DFT results

monoclinic Mo3WS12 [#6] by DFT-LDA -> hole conductivity effective mass (directional harmonic mean) 1.044 mₑ
wurtzite cuprous chloride, -0.8% uniaxial strain along [1-100] by GFN1-xTB (tight binding) -> lowest optical-branch frequency at the BZ center (negative for an imaginary mode) 50.56 cm-1
InAlN2 [P3m1] by PET-OMAD-S (machine-learned potential) -> E_f -0.6 eV per atom
rhombohedral SnNi2Sc2Te [#160], at 9 GPa by PET-OMat-S (machine-learned potential) -> volume per atom 18 Å³ per atom
orthorhombic TaPb2YO6 [#38], +3% uniaxial strain along [010] by DFT (PBE) -> hole conductivity effective mass (directional harmonic mean) 0.786 mₑ, E(ε) − E(0) 4.580 meV/atom, longitudinal stress in uniaxial tension (+) or compression (−) 2.970 GPa
cubic MoMnBa2O6 [#225], at 4 GPa by DFT (PBE) -> calculated band gap 0.0 eV
tetragonal FeAl3Co4 [#123], P4/mmm order with 50% unlike pairs by SevenNet-0 (machine-learned potential) -> volume per atom 12 Å³ per atom
SnPbCl4, isolated sheet, +1% uniaxial strain along a shortest lattice vector by HSE06@PBE -> electron affinity (EA) 4.1 eV
triclinic Sn4SiGe3N8 [#1] by MACE-MPA-0 (machine-learned potential) -> bulk modulus 38 GPa
WGeSiO6 [P2], +1% biaxial strain in the (001) plane by DFT (PBE) -> volume per atom 17 Å³ per atom
cubic AlB3As4 [#215] by hybrid DFT (HSE06) -> calculated band gap 1.5 eV
monoclinic SiGe [#11] by GFN1-xTB (tight binding) -> volume per atom 23 Å³ per atom
monoclinic Ni2CoGeSi2 [#6], +3% biaxial strain in the (001) plane by DFT (PBEsol) -> cell length a 4.870 Å, cell length b 3.299 Å, cell parameter along the c axis 8.879 Å, density 7.104 g/cm^3, mean NN distance 2.351 Å, smallest first-neighbour distance of germanium 2.389 Å
CsRbSnI6 [F-43m], +1.5% biaxial strain in the (111) plane by DFT (PBEsol) -> E(ε) − E(0) 1.317 meV/atom, average in-plane normal stress (+ tensile, − compressive) 0.315 GPa
3C-gallium(III) phosphide, -2% biaxial strain in the (110) plane by DFT (PBEsol) -> effective mass of electrons 0.37 mₑ [observed: unstrained GaP (zincblende, F-43m): electron mass 0.35 m_e]
orthorhombic InFe2 [#65] by DFT (PBE) (remark: not the ground state) -> DOS within ~0.4 eV of E_F 0.760 states/eV per atom, max. atomic spin moment m_s 2.365 μB
orthorhombic Sn2NiCu5 [#25], +2.4% uniaxial strain along [001] by DFT (r2SCAN) -> volume per atom 14 Å³ per atom
tetragonal InSc4N5 [#87] by MACE-MPA-0 (machine-learned potential) -> isotropic shear modulus μ (Hill approximation) 139.1 GPa, modulus of elasticity (Hill average) 333.3 GPa, elastic tensor component C11 356.3 GPa, elastic tensor component C12 94.61 GPa, elastic tensor component C13 101.3 GPa, elastic tensor component C33 349.1 GPa
tetragonal SiZr2TiO8 [#82] by DFT (PBEsol) -> calculated band gap 3.1 eV
orthorhombic Cr2OSI2 [#25] by DFT (PBEsol) -> net magnetic moment μ 1.0 Bohr magnetons per atom
monoclinic Ga4CaO7 [#15], -3% uniaxial strain along [001] by GFN1-xTB (tight binding) -> volume per atom 13 Å³ per atom [observed: unstrained Ga4CaO7 (C2/c): volume 13.36 Å³/atom (diffraction)]
Ti2MoN3 [P-3m1], at 5 GPa by DFT (PBEsol) -> volume change -1.489 %
trigonal Pb5HfC3Ge3 [#156] by DFT (PBEsol) -> DOS within ~0.4 eV of E_F 0.485 states/eV per atom
cubic Ge3C5 [#215] by DFT (PBE) -> lowest optical-branch frequency at the BZ center (negative for an imaginary mode) 219.6 cm-1
monoclinic Hf3Si3N8 [#6] by DFT (PBEsol) (remark: doubtful) -> hole conductivity effective mass (directional harmonic mean) 1.692 mₑ
rhombohedral WTiLi2O6 [#146] by vdW-DF-cx -> hole conductivity effective mass (directional harmonic mean) 1.862 mₑ
titania-II, +3% biaxial strain in the (010) plane by vdW-DF-cx -> hole conductivity effective mass (directional harmonic mean) 1.542 mₑ, E(ε) − E(0) 20.77 meV/atom, average in-plane normal stress (+ tensile, − compressive) 10.79 GPa [observed: unstrained TiO2 (anatase, I41/amd): hole mass 0.8 m_e (298 K)]
monoclinic WSTe [#6], -2% uniaxial strain along [010] by r2SCAN+D3(BJ) -> volume per atom 22 Å³ per atom
Mn2FeNi5 [Pmmm] by PET-OMat-S (machine-learned potential) -> volume per atom 11 Å³ per atom
cubic ZnTlY3P4 [#215], -1.6% biaxial strain in the (001) plane by DFT (PBE) -> E(ε) − E(0) 2.940 meV/atom, average in-plane normal stress (+ tensile, − compressive) -0.979 GPa
potassium trifluorozincate fluoroperovskite, -2.4% uniaxial strain along [001], other dimensions held by DFT (PBE) -> low-frequency dielectric constant 10 [observed: unstrained KZnF3 (Pm-3m): static permittivity 8.85]
triclinic silicon dioxide [#1], +1% biaxial strain in the (001) plane by DFT (PBEsol) -> maximum distance from O to its first-shell neighbors 1.647 Å, out-of-plane strain ε_⊥ for the (001) orientation -1.001 %